Simulation summary

ordered HgBr0.5Cl0.5 (I4mm); r2SCAN+rVV10; mean Hg Bader volume: 27.0 Å³; mean Br Bader volume: 31.5 Å³; mean Cl Bader volume: 28.1 Å³
Hf1 In1 (C2/m); DFT-r2SCAN; small-sphere absorption in water over the 400–700 nm range: 12 μm²/μm³; small-sphere absorption in water over the 700–1350 nm range: 4.7 μm²/μm³
C6H8N4O4 (Cc); r2SCAN+rVV10; atomic volume: 8.7 Å³ per atom; vs experimental value: volume 9.28 Å³/atom (290 K, diffraction)
Mg1 N1 Sn1 (C2/m); r2SCAN+rVV10; L* (CIELAB colour): 78; redness (a*): -2; CIELAB b*: 7; C*ab: 7